SnZnO3 in C2/m by vdW-DF-cx → theoretical direct band gap 1.636 eV; vs lab value: SnZnO3 (R-3): optical gap 3.7 eV (at an unstated temperature, by optical absorption)
Al2GaSc2N5 in R3m, lattice fixed to that of Sc2InAl2N5 by HSE06 → theoretical direct band gap 2.781 eV
Ag2PbSe2 in P-3m1 by DD-r2SCANH → theoretical direct band gap 0.990 eV
AlInN2 in R-3m by vdW-DF-cx → theoretical direct band gap 2.246 eV; vs lab value: Al0.5In0.5N (alloy, wurtzite, P63mc): optical gap 2.56 eV (film, sputtered on sapphire, degenerate n-type 10^20-10^21 cm-3, Burstein-Moss shifted)